MnS3Sb in #148, biaxial ε_∥ = -1.6%, (0001) plane by vdW-DF-C09 → hole mass (harmonic mean over directions) 1.291 m_e, largest spin moment on one atom 2.533 μB
GaIn2N4Y in #6 by HSE06@PBE → computed band gap 1.65 eV
O6Si2Zr in #5 by PBEsol → density 2.861 g/cm³, mean distance to the nearest neighbour 1.662 Å, lattice constant a 9.922 Å, lattice constant b 4.904 Å, lattice constant c 5.811 Å, β of the conventional cell 92.25 °
AlGa5N6 in #8, [010] axis strained uniaxially by -3.6% by LAK → mean electron mass 0.22 m_e
GeMg4O8Si in #156 by PBE → static permittivity 8.6
YSc3InN5 in Imm2, at 15 GPa by r²SCAN → lattice constant a 3.202 Å, lattice constant b 4.548 Å, lattice constant c 15.91 Å, density 5.859 g/cm³, mean distance to the nearest neighbour 2.222 Å, shortest distance from N to its first shell of neighbours 2.170 Å
ordered Ga0.5Al0.5P in #46 by MACE-MPA-0 (machine-learned potential) → energy of formation -0.53 eV/atom
ordered In2S1.5Se1.5 in #10, biaxial ε_∥ = +1.5%, (001) plane by r2SCAN+D4 → computed smallest direct gap 0.609 eV
CInTi2 in #194, under 9 GPa pressure by PBEsol → lattice constant a 3.053 Å, lattice constant c 13.73 Å, density 6.667 g/cm³, mean distance to the nearest neighbour 2.290 Å, shortest distance from Ti to its first shell of neighbours 2.079 Å, longest distance from Ti to its first shell of neighbours 2.079 Å; vs observed: CInTi2 (MAX phase, P63/mmc) at ambient pressure: a = 3.13, c = 14.06 Å; CInTi2 (P63/mmc) at ambient pressure: density = 6.2 g/cm³ (theoretical density from lattice parameters)
CdFeOS in #160, under uniaxial strain of -1.5% in the [0001] direction, other dimensions fixed by optB88-vdW → net moment 0.94 μB/atom
Ge3BiSb5Te12, sheet by r²SCAN → electron affinity 4.15 eV
CoNiSi4 in #166, biaxial ε_∥ = -2.4%, (0001) plane by PET-MAD-S 1.6 (machine-learned potential) → energy relative to the unstrained cell 16.34 meV/atom, mean in-plane stress, positive in tension -8.998 GPa
CaS3SeZn3 in #156 by PET-OMat-S (machine-learned potential) (remark: without LO-TO splitting) → top optical phonon 349 cm-1
L10 iron platinum in #123, biaxial ε_∥ = +0.5%, (001) plane by LDA → volume 13.1 Å³/atom; vs observed: unstrained FePt (P4/mmm): volume = 13.80 Å³/atom (diffraction)
BaLaSn2O6 in R32, at 12 GPa by BLYP → density of states within about 0.2 eV of the Fermi level 0.105 states/eV per atom
GeO4Zn3 in #8 by rev-vdW-DF2 → volume 13.1 Å³/atom